SevenNet-0 (machine-learned potential) predicts that Nb2Co2In in P4/mbm has an average volume per atom of 15.5 Å³ per atom. r2SCAN predicts that In₄BNAs₄ in No. 160 has an average volume per atom of 22.8 Å³ per atom. r2SCAN predicts that FePt₈ in No. 139 has an average volume per atom of 15.0 Å³ per atom. r2SCAN+rVV10 gives Ti₂SiBiTe₂ in No. 115 an average volume per atom of 21.4 Å³ per atom. HSE06 predicts that Ru₂P₂SeS in No. 2 (ordered, space group P1̄, 36% unlike pairs) has an average volume per atom of 15.3 Å³ per atom. rMS-RPBEl gives NbCrN in No. 129 (+1% [110] uniaxial strain) an average volume per atom of 11.2 Å³ per atom. In experiments on unstrained NbCrN (P4/nmm), the volume is 11.36 Å³/atom (diffraction). PBEsol predicts that InGe₂Te₃ in No. 71 has an average volume per atom of 26.9 Å³ per atom. r2SCAN+D3(BJ)-ATM gives AlB₂ in No. 191 (-1% [11̄00] uniaxial strain) an average volume per atom of 8.3 Å³ per atom.